PdNiGeSi in Pmn21, (100) surface, 6.7 Å film; r2SCAN; calculated bandgap energy: 0.00 eV
wurtzite Si0.5Ge0.5 (11-20) surface in P6_3mc, 7.9 Å film, hydrogen-capped; HSE06@PBE; calculated bandgap energy: 2.32 eV; vs measured: Si0.5Ge0.5 (alloy, amorphous): optical gap 1.43 eV (film, hydrogenated a-Si,Ge:H, about 50 at.% Ge, magnetron sputtered, Tauc plot)
ordered GaSe0.75S0.25 in Cm, freestanding sheet, 1 layer; HSE06@PBE; calculated bandgap energy: 2.93 eV
C3N3Nb4V2 (1 0 0) surface in C2/m, 4.6 Å film; PBE; calculated bandgap energy: 0.00 eV
SeTe5Zn6 in P-4m2; PBE0@PBE; calculated bandgap energy: 2.78 eV
Ti2C in R-3m, (11-20) surface, 6.1 Å film; PBE+rVV10L; calculated bandgap energy: 0.00 eV
C3GeSi4Sn2 in Cm; PBEsol; calculated bandgap energy: 0.00 eV
YNbO4 in P2/c, (001) surface, 7.9 Å film; HSE06@PBE; calculated bandgap energy: 5.60 eV; vs measured: bulk YNbO4 (C2/c): band gap 4.4 eV (transmittance)